{"formula": "IrSi2", "sg": "#225", "case": "+1.2% uniaxial strain along [001]", "xc": "AM05", "calculated energy band gap [eV]": 0.0}
{"formula": "B4Fe2Mo", "sg": "#71", "case": "-1.5% uniaxial strain along [010]", "xc": "DFT (LDA)", "magnetic moment [μB per atom]": 0.2}
{"formula": "Hf2In2O7", "sg": "#12", "case": "at 5 GPa", "xc": "DFT (PBE)", "CBM effective mass [m_e]": 0.46}
{"formula": "Ga2AlAs3", "sg": "Cm", "case": "-0.5% uniaxial strain along [100]", "xc": "PW91", "CBM effective mass [m_e]": 0.04}
{"formula": "ordered Sn0.375Si0.125Ge0.5", "sg": "#8", "case": "-0.75% uniaxial strain along [010]", "xc": "DFT (PBEsol)", "a [angstrom]": 14.13, "b [angstrom]": 4.174, "c lattice constant [angstrom]": 7.341, "density [g/cm^3]": 5.251, "average distance from each atom to its closest neighbor [angstrom]": 2.525, "shortest Ge nearest-neighbour distance [angstrom]": 2.473}
{"formula": "berndtite (tin disulfide)", "sg": "#164", "xc": "PBE+D3(BJ)", "calculated energy band gap [eV]": 1.2, "expt.": "band gap 2.2 eV (298 K, direct)"}
{"formula": "hexagonal cadmium sulfide", "case": "+2.25% shear strain between [11-20] and [0001]", "xc": "DFT (r2SCAN)", "min. optical phonon freq. at Γ (imag. as negative) [cm-1]": 42.35}
{"formula": "CdI2-type platinum diselenide", "xc": "optB88-vdW", "remark": "doubtful: it relaxed to a cell whose proportions differ from the given one's by over 8%; without LO-TO splitting", "highest optical phonon frequency at Γ [cm-1]": 216}
{"formula": "Hf2N4TiZr", "sg": "#160", "case": "+1.5% uniaxial strain along [11-20]", "xc": "DFT (PBE)", "DOS within ~0.2 eV of EF [states/eV per atom]": 0.320}
{"formula": "AlInPSb", "sg": "#160", "xc": "DFT (LDA)", "atomic volume [Å^3/atom]": 27}
{"formula": "ZrO2 (zirconia)", "sg": "#61", "xc": "DFT (PBEsol)", "atomic volume [Å^3/atom]": 13, "expt.": "ZrO2 (P21/c): volume 11.74 Å³/atom (diffraction)"}
{"formula": "Ag2Al3", "sg": "P-3m1", "xc": "DFT (LDA)", "DOS within ~0.2 eV of EF [states/eV per atom]": 0.337}
{"formula": "ordered Sn0.5Ge0.5O2", "sg": "#14", "case": "+1.5% biaxial strain in the (100) plane", "xc": "rigid-ion Morse (force field)", "atomic volume [Å^3/atom]": 11}
{"formula": "Li4OS3Sn", "sg": "#36", "xc": "SevenNet-l3i5 (machine-learned potential)", "atomic volume [Å^3/atom]": 18}
{"formula": "ordered Hf0.25Ti0.75S2", "sg": "#115", "xc": "SevenNet-0 (machine-learned potential)", "E_form [eV/atom]": -1.1}
{"formula": "S4TiW", "sg": "#74", "case": "at 15 GPa", "xc": "DFT (PBEsol)", "DOS within ~0.4 eV of EF [states/eV per atom]": 0.440}